Crystal & Space group & System & Functional & Cell volume per atom [Å³/atom] & measured \\
\hline
Pt2Sb3Te & Pm & - & r²SCAN+rVV10 & 24 & - \\
CaMnO2 & R-3m & - & r2SCAN & 12 & - \\
Rb2SnP2 & Ibam & - & r2SCAN & 34 & - \\
Cd(OH)Cl & P-3m1 & - & r2SCAN & 16 & Cd(OH)Cl (P63mc): volume = 14.87 Å³/atom (diffraction) \\
Ti2InO & C2/m & NSP calculation & r2SCAN & 15 & - \\
cupric oxide & P4_2/mmc & - & r2SCAN & 11 & CuO (C2/c): volume = 10.13 Å³/atom (diffraction) \\
Pb2Si2O7 & C2 & - & r2SCAN & 13 & - \\
Pt2AgB & P6_3/mmc & - & r2SCAN & 14 & - \\